We ran HSE06 on TaPd2Zn (Fmmm) and found that its theoretical bandgap energy is 0.00 eV.
When Sn2ZrS4Se2 (P3m1) is calculated with MACE-MPA-0+D3(BJ) (machine-learned potential), the lowest zone-centre optic mode frequency (negative when imaginary) is 21.34 cm⁻¹.
When CdSn3Se4 (P4/mmm) is calculated with PET-OMat-S (machine-learned potential) (remark: without LO-TO splitting), the highest phonon wavenumber at q = 0 (without LO–TO splitting) is 140 cm⁻¹.
We ran PET-MAD-S 1.6 (machine-learned potential) on Mg2HfZrCu4 (P4/mmm) and found that its VRH shear modulus G is 45.71 GPa, its Young's modulus (Voigt–Reuss–Hill average) is 118.7 GPa, its C11 is 169.3 GPa, its C12 is 45.69 GPa, its C13 is 79.44 GPa and its C33 is 137.4 GPa.
When Si5C2Ge3 (R3m) (at a pressure of 8 GPa) is calculated with r2SCAN, the relative change in volume ΔV/V0 is -6.782 %.
When Ta2Co (I4/mcm) (-1% biaxial strain in the (001) plane) is calculated with HSE06, the lowest zone-centre optic mode frequency (negative when imaginary) is 90.26 cm⁻¹.
We ran WC on Rb3KI4 (Cmmm) (ε_biax = -3% in the (001) plane, all other strains zero) and found that its theoretical bandgap energy is 4.08 eV.
We ran PBEsol on Nb3Au2 (I4/mmm) (+3% [100] uniaxial strain, lateral dimensions fixed) (remark: without LO-TO splitting) and found that its highest phonon wavenumber at q = 0 (without LO–TO splitting) is 238 cm⁻¹.
We ran optB88-vdW on Pt2Ni4AlGe5 (I4/mmm) and found that its DOS near EF (about ±0.4 eV) is 0.443 states/eV per atom.
When Al3P2As (Imm2) is calculated with HSE12s, the theoretical bandgap energy is 2.12 eV.
We ran r²SCAN-L on purple plague (AuAl2) (Fm-3m) (-1.5% (111) biaxial strain) and found that its DOS near EF (about ±0.2 eV) is 0.303 states/eV per atom, its mean Fermi velocity ⟨vF⟩ is 10.53 10⁵ m/s, its energy difference ΔE with respect to the unstrained lattice is 3.966 meV per atom and its direction-averaged in-plane stress σip (positive for tension) is -2.488 GPa.
When RbNa2CuS2 (I4/mmm) is calculated with PBEsol, the volume per atom is 26.7 Å^3/atom.
We ran LDA on CuAu-ordered CuInS2 (+0.5% (001) biaxial strain) and found that its volume per atom is 20.5 Å^3/atom. Experiment gives unstrained CuInS2 (I-42d) a volume of 21.22 Å³/atom (diffraction).
We ran PET-OMat-S (machine-learned potential) on BeIn2SnAs2P2 (C2) (at a pressure of 2 GPa) and found that its volume per atom is 23.8 Å^3/atom.
When Sn4SSe2Te (P2/m) is calculated with PBEsol (remark: without LO-TO splitting), the highest phonon wavenumber at q = 0 (without LO–TO splitting) is 159 cm⁻¹.
When Rb2MgSiS4 (I-42m) is calculated with HSE06, the theoretical bandgap energy is 4.65 eV.